| Compound | Symmetry | System | Functional | Remark | Result | expt. |
|---|---|---|---|---|---|---|
| lithium indium selenide (LiInSe₂) | Pna2₁ | (010) facet, thickness t = 17.1 Å | PBEsol+D3(BJ) | doubtful: it includes the strain energy of another functional's geometry | surface energy per unit area 0.6 J/m2 | - |
| wurtzite CdS | P63mc | (11-20) surface, 10.5 Å film | DFT (r2SCAN) | - | ionisation energy 6.3 eV | CdS (P63mc): ionisation energy 7.26 eV (photoemission) |